compound; symmetry; case; functional; work function [eV]; experimental value
Ba2PdSn6(11-20) surface; P-3m1; -; DFT-r2SCAN; 3.52; -
Rh; Fm-3m; (111) surface; DFT-r2SCAN; 5.14; work function = 5.4 eV (fcc, (111) face)